{"compound": "BiSbTe3", "system": "sheet, +1.5% biaxial strain in its plane", "method": "HSE06@PBE", "theoretical minimum direct band gap [eV]": 1.345}
{"compound": "B20 MnSi", "system": "ε_[111] = -0.8%, uniaxial", "method": "LDA", "net magnetization [μB per atom]": 0.47, "experiment": "unstrained MnSi (cubic B20, P213): saturation moment per atom 0.2 μB (single crystal, SQUID magnetometry)"}
{"compound": "Cd5S2Se3", "space_group": "C2/m", "method": "rSCAN", "remark": "doubtful: the gap is so narrow that the bands may be crossed or inverted", "theoretical minimum direct band gap [eV]": 0.114}
{"compound": "WMoN3F3", "space_group": "Cm", "system": "-1.2% (100) biaxial strain", "method": "PBEsol", "distance from N to its farthest first-shell neighbor [Å]": 1.850, "out-of-plane strain ε⊥ for the (100) orientation [%]": 0.290}